DFT results

RbZn2I5 (C2, #5) was studied in DFT (LDA), where its theoretical smallest direct gap equals 2.723 eV.
Within DFT-PBEsol, Ag2ZnSnS2Te2 (Ama2, #40) is found to have a volume per atom of 26 A^3/atom.
Within SCAN+rVV10, B2 NiMn (Pm-3m, #221) is found to have a net magnetic moment μ of 2.4 μB per atom.
Sc2CrAuC (Cmmm) (spins up-up-down) was studied in DFT-PBEsol, where its theoretical electronic band gap equals 0.0 eV.
ordered HfIrCoGa0.5Al0.5 (P-4m2, #115) ((001) biaxial strain, ε = -1.6%) was studied in DFT-PBEsol (remark: doubtful), where its net magnetic moment μ equals 0.2 μB per atom.
Li4RhAg3 (R-3m, #166) was studied in PET-MAD-S 1.6 (machine-learned potential), where its frequency of the lowest Γ-point optical mode (negative values denote imaginary frequencies) equals 74.03 1/cm.
Ni4AgSe8 (F-43m, #216) (+1.6% uniaxial strain parallel to [111]) was studied in DFT-HSE06, where its theoretical electronic band gap equals 0.0 eV.
C4H6I2N2Zn (Cmcm, #63) (external pressure of 8 GPa) was studied in HSE06+D3(BJ), where its theoretical electronic band gap equals 4.0 eV.
Within EV93, K2TaSBr5 (I4mm, #107) is found to have a theoretical smallest direct gap of 1.995 eV.
Within DFT-PBEsol, CsSnF3 (R3c, #161) is found to have a ΔE_f of -2.5 eV per atom.
Within PBE0, Sn4S3Se (Amm2) (at 1.5 GPa) is found to have a theoretical electronic band gap of 1.0 eV. Experiment gives SnS0.75Se0.25 (alloy, orthorhombic, Pnma) a smallest direct gap of 1.2 eV (film, UV-Vis transmission).
Within revTPSS, Pb2ZrTiO6 (P4/mmm) is found to have a theoretical electronic band gap of 1.7 eV.